DFT results

- AgGa3P2Se2 [P-4m2]: r2SCAN energy of formation -0.51 eV/atom
- BaZn₂O₃ [Immm, orthorhombic]: HSEsol calculated band gap 3.19 eV
- Mn₆ZnGeN₂ [P4/mmm, tetragonal]: r2SCAN energy of formation -0.38 eV/atom
- SrLaTa2O3N3 [P1]: r2SCAN volume 13.2 Å³/atom
- BiPtTe [P213]: r2SCAN net moment 0.00 μB/atom
- nickel arsenic sulfide (NiAsS) [P2₁3, cubic]: r²SCAN, with independent particles film's extinction coefficient k at 248 nm 1.91, film's refractive index n at 248 nm 1.95
- Nb₆GaC₄ [Cmcm, orthorhombic]: linear response in PBEsol electron-phonon coupling λ 0.47
- YVNi₂Sn₂ [R3m, rhombohedral]: r2SCAN bulk modulus 107 GPa
- (310)-oriented Fe₈Co₂Si surface [C2/m, monoclinic]: r2SCAN surface energy 2.58 J/m2
- stannite CuZn₂GaS₄: r²SCAN+rVV10 lattice thermal conductivity along a at 300 K by the Boltzmann equation in r2SCAN 17.24 W/(m K), lattice thermal conductivity along b at 300 K by the Boltzmann equation in r2SCAN 17.24 W/(m K), lattice thermal conductivity along c at 300 K by the Boltzmann equation in r2SCAN 18.31 W/(m K), free path beyond which half of the heat is carried at 300 K by the Boltzmann equation in r2SCAN 300.9 nm, mean lattice thermal conductivity with one isotope of each element at 300 K by the Boltzmann equation in r2SCAN 17.93 W/(m K), share of the heat-carrying phonons' scattering that is by four-phonon collisions at 300 K by the Boltzmann equation in r2SCAN 15.5 %
- Sr5CrN5 [C2/m]: r²SCAN+rVV10 volume 21.1 Å³/atom
- Ba₃Ag₂S₄ [C2/m, monoclinic]: full matrix elements in PBEsol, on HSE06's bands electron mobility from full matrix elements 72 cm²/(V s), hole mobility from full matrix elements 8 cm²/(V s)
- Zn₃Se₂S [Cc, monoclinic]: Boltzmann equation in r²SCAN ratio of the best direction's lattice thermal conductivity to the worst's at 300 K by the Boltzmann equation in r2SCAN 1.14, lattice thermal conductivity in its worst direction at 300 K by the Boltzmann equation in r2SCAN 13.71 W/(m K), mean width of the phonons, as a share of their frequency, at 300 K by the Boltzmann equation in r2SCAN 1.20 %, mean lattice thermal conductivity at 300 K by the Boltzmann equation in r2SCAN 14.52 W/(m K), mean lattice thermal conductivity in r2SCAN at 300 K in grains of 20 nm 2.84 W/(m K)
- TaNbO₂N₂ [C2/m, monoclinic]: DD-r²SCANH with spin-orbit coupling calculated band gap 3.24 eV
- LiCuAl2Te4 [I-4]: r²SCAN+rVV10 energy of formation -0.60 eV/atom
- Cs3MnBr5 [I4/mcm]: r2SCAN volume 40.3 Å³/atom; vs experiment: volume = 39.83 Å³/atom (diffraction)